DFT results

According to SevenNet-0 (machine-learned potential), Cd$_{3}$Ir$_{2}$Ag (space group #123) has a volume of 18.0 Å3/atom. Experimentally, unstrained AgInSe2 (I-42d) has a highest zone-centre phonon of 219 cm⁻¹ (single crystal, polarised far-infrared reflectivity at room temperature). At the DFT (r2SCAN) level, tetragonal AgInSe$_{2}$ (ε_[110] = -1.5%, uniaxial) (remark: without LO-TO splitting) shows an ω$_{max}$(Γ) of 207 1/cm. At the hybrid DFT (HSE06) level, YScBi2O8 (space group No. 3) shows a theoretical VBM–CBM gap of 2.74 eV. At the r²SCANh level, KNaCu2Se2 (space group P-3m1) (-1% biaxial strain in the (0001) plane) shows a theoretical lowest direct bandgap of 1.206 eV. According to DFT (r2SCAN), GaAlNP (space group R3m) (at 4 GPa) has a cell length a of 3.475 Å, a c-axis length of 17.22 Å, a crystallographic density D$_{x}$ of 3.919 g/cm3, a nearest-neighbor distance averaged over all atoms of 2.015 Å, a minimum distance from N to its nearest neighbors of 1.865 Å and a longest center-to-vertex distance in the N coordination polyhedron of 2.089 Å. At the hybrid DFT (HSE06) level, MgPbCdZnTe$_{4}$ (space group #10) shows an E$_{f}$ of -0.48 eV atom⁻¹. At the DFT (r2SCAN) level, Ba$_{2}$SeTe (space group #123) shows an energy relative to the R$\bar{3}$m phase of 24.56 meV atom⁻¹. At the r²SCAN+D3(BJ) level, In2TeSe (space group Cm) (+2% uniaxial strain along [010]) (remark: without LO-TO splitting) shows an ω$_{max}$(Γ) of 206 1/cm.